Computed values

Within HSE06+D3, Ga4 Pb1 Sb2 Te1 [I4̄2m] is found to have an average volume per atom of 28.6 Å3/atom.
Se3 Sn2 Tl1 [Immm] was studied in r²SCAN+rVV10, where its average volume per atom equals 26.9 Å3/atom.
Within DFT (r2SCAN), Cr [Im-3m] (no spin) is found to have a crystallographic density D_x of 7.63 g/cc, a cohesive energy of 3.23 eV per atom and a density of states at the Fermi level of 0.585 per eV per atom. Experimentally, Cr (Im-3m) has a density of 7.14 g/cm³ (288 to 293 K) and a cohesive energy of 95 kcal/mol, or 4.12 eV per atom (298 K).
Within DFT (r2SCAN), Ca1 Ga2 O4 [Pna2₁] is found to have an average volume per atom of 13.0 Å3/atom. As measured, it has a volume of 12.69 Å³/atom (diffraction).